crystal  space group  system  theory  remark  highest phonon wavenumber at q = 0 (without LO–TO splitting) [cm⁻¹]  experiment
Sr2ZrTiO6  P4/mmm  -  DFT (PBE)  without LO-TO splitting  787  -
CaHfLi2Sn4  P4/mmm  -  PET-OMAD-S (machine-learned potential)  without LO-TO splitting  331  -
MgLiBi  F-43m  -  DFT (PBEsol)  without LO-TO splitting  369  -
Ge2NBr  -  isolated sheet  SevenNet-l3i5 (machine-learned potential)  without LO-TO splitting  540  -
InLiO  P4/mmm  at 2.5 GPa  DFT-LDA  without LO-TO splitting  392  -
GeSi3  Pmn21  +0.75% biaxial strain in the (001) plane  Tersoff (force field)  without LO-TO splitting  520  Si0.75Ge0.25 (diamond-type random alloy, Fd-3m): highest zone-centre phonon = 502 cm⁻¹ (film, 300 K, Raman scattering)
PbO  P4/nmm  on the lattice of SnO  DFT-LDA  without LO-TO splitting  505  -
NaCl-type lithium hydride  -  +1.5% uniaxial strain along [110]  DFT (r2SCAN)  without LO-TO splitting  628  unstrained LiH (Fm-3m): highest zone-centre phonon = 592.4 cm⁻¹